Calculated properties

formula & symmetry & case & method & V/N [Å³ per atom] & measured \\
\hline
cubic Li3Bi & Fm-3m & - & r2SCAN & 18.9 & - \\
ordered Li$_2$Ba$_{0.5}$Sr$_{0.5}$ & F$\bar{4}$3m & - & r2SCAN & 34.4 & - \\
Hf$_4$Co$_2$Cd$_2$In$_3$ & P2/m & - & r2SCAN & 19.7 & - \\
ordered Mg$_{0.75}$Zn$_{0.25}$O & P2/c & - & r2SCAN & 9.4 & - \\
MgWO4 & F-43m & - & HSE06 & 26.0 & MgWO4 (P2/c): volume 11.00 Å³/atom (diffraction) \\
DyMg7 & R-3m & - & PBE & 24.0 & - \\
RbMgAs & P4/nmm & - & PBE & 29.5 & - \\
RbPaS$_3$ & Cmcm & - & r2SCAN & 28.8 & - \\
ordered Ba$_{0.5}$Sr$_{0.5}$At$_2$ & Pm & - & r2SCAN & 49.9 & - \\
D03 Fe$_3$Be & - & - & r2SCAN & 10.9 & - \\
alpha-titanium monoxide & - & - & r2SCAN & 10.7 & volume 10.80 Å³/atom (diffraction) \\
Sc$_3$Si$_2$ & Pnma & no spin & PBE & 20.7 & - \\
AgIn2Te4 & I-4 & - & r2SCAN+rVV10 & 33.4 & - \\
HgFeF$_5$ & Immm & - & r2SCAN & 15.1 & - \\
La2FeReO8 & I-4 & - & r2SCAN+U & 13.8 & - \\
FeHPO$_4$ & P2$_1$ & - & r2SCAN+U & 10.2 & - \\
BaGd$_2$PdO$_5$ & P4/mbm & - & PBE & 14.6 & volume 14.25 Å³/atom (diffraction) \\
HgAu$_2$S$_2$ & P2$_1$2$_1$2$_1$ & - & r2SCAN+rVV10 & 22.8 & - \\
Os$_3$Be$_5$Si & P$\bar{6}$2m & - & r2SCAN & 10.2 & - \\
Cs$_3$Co$_2$O$_5$ & C2/m & - & r2SCAN & 20.2 & - \\
MgBe$_2$H$_6$ & C2 & - & r2SCAN & 9.4 & - \\
NaMoF$_6$ & C2/m & - & r2SCAN+U & 16.6 & NaMoF6 (Fm-3m): volume 17.19 Å³/atom (diffraction) \\
La$_2$CrMoO$_6$ & P2$_1$/c & - & r2SCAN & 12.5 & - \\
NaBaTaReO$_6$ & F$\bar{4}$3m & - & r2SCAN & 12.8 & - \\
Ni$_2$VSe$_4$ & C2/m & - & r2SCAN & 18.0 & - \\
MnF2 & Fd-3m & - & r2SCAN+U & 32.2 & MnF2 (P42/mnm): volume 13.10 Å³/atom (diffraction) \\
LaOs2 & P63/mmc & - & r2SCAN & 19.2 & LaOs2 (Fd-3m): volume 19.29 Å³/atom (diffraction) \\
LiMnH$_2$F$_6$ & P$\bar{1}$ & - & r2SCAN+rVV10 & 9.3 & - \\
γ-diindium triselenide & - & - & r2SCAN & 29.9 & volume 28.22 Å³/atom (diffraction) \\
Mn$_2$F$_5$ & C2/c & - & PBE+U & 17.7 & - \\
La$_2$U$_2$O$_9$ & P$\bar{3}$m1 & - & r2SCAN & 14.0 & - \\
chalcopyrite copper gallium selenide & - & - & r2SCANh & 21.8 & volume 21.76 Å³/atom (293 K, diffraction) \\